First-principles data

formula, symmetry, system, functional, remark, result, observed
SnIn2Se4, -, sheet, rev-vdW-DF2, -, electron work function 5.5 eV, -
Ba3HfTi2O9, No. 38, -, MACE-MPA-0+D3(BJ) (machine-learned potential), -, lowest zone-centre optic mode frequency (negative when imaginary) 82.71 cm-1, -
KScF4, No. 119, -, PBE+SOC, -, hole effective mass mh* harmonically averaged over directions 4.088 mₑ, -
Cd2PI, No. 156, +3% [11-20] uniaxial strain, GGA-PBEsol, -, average lateral strain -1.014 %, -
Sr2AlTaO6, No. 123, -, GGA-PBEsol, doubtful: it includes the strain energy of another functional's geometry, ΔHf -3.1 eV per atom, -
MgZn3O4, P3m1, +1% biaxial strain in the (0001) plane, GW (G0W0@PBEsol), -, calculated band-gap energy 2.5 eV, "MgZn3O4 (alloy, P63mc): band gap = 3.83 eV (film, optical absorption)"
Au4In7Sn, No. 215, -, GGA-PBE, -, V/N 25 Å³ per atom, -
BiSbSTe2, No. 160, biaxially strained by -2% in the (0001) plane, LDA, doubtful: the gap is so narrow that the bands may be inverted, hole effective mass mh* harmonically averaged over directions 0.070 mₑ, -
K2TaNbO6, No. 160, 4 GPa, r²SCAN, doubtful, average nearest-neighbor distance 2.102 Å, -
SrPb2Zr2Nb2O12, No. 166, with the lattice vectors of Ba2SrZr2Nb2O12, GGA-PBE, -, calculated smallest direct gap 2.037 eV, -
YScBi2O6, No. 146, -, MACE-MPA-0 (machine-learned potential), -, ΔHf -2.5 eV per atom, -
MnCo3, No. 123, biaxially strained by -2% in the (001) plane, revPBE, -, net spin moment 2.2 μ_B/atom, "unstrained Co0.75Mn0.25 (alloy, Fm-3m): saturation moment per atom = 0.5 μB (magnetisation)"